DFT results

Task: estimate the DFT (PBE) result for NiFe (space group No. 166) (biaxially strained by -1.6% in the (0001) plane).
Answer: volume 11.1 Å³/atom
In experiments on unstrained NiFe (P4/mmm), the volume is 11.49 Å³/atom (diffraction).

Task: estimate the DFT (PBE) result for Ni₃PdGe₄ (space group No. 6) (shear strain of +1.5% between the [001] and [010] directions).
Answer: calculated band gap 0.00 eV

Q: What does rev-vdW-DF2 give for Ge₂SbGaTe₅ (space group No. 156) (biaxially strained by -1.2% in the (0001) plane)?
A: The lattice constant a is 4.144 Å, the lattice constant c is 16.99 Å, the density is 6.405 g/cm³, the mean distance to the nearest neighbour is 2.915 Å, the shortest distance from Ga to its first shell of neighbours is 2.767 Å and the longest distance from Ga to its first shell of neighbours is 3.086 Å.

Q: What does PBE+D3(BJ) give for MgGeO2 (space group P4mm)?
A: The calculated smallest direct gap is 2.063 eV.